DFT results

| crystal | space group | system | theory | result | observed |
|---|---|---|---|---|---|
| Ta₂Ba₂O₇ | Imma | - | r2SCAN | longest Ta bond length in the first coordination shell 2.037 angstrom | - |
| rock-salt strontium monoselenide | Fm3̄m | 1 GPa | rSCAN | volume per atom 30.2 Å^3/atom | SrSe (Fm-3m) at ambient pressure: volume 30.23 Å³/atom (diffraction) |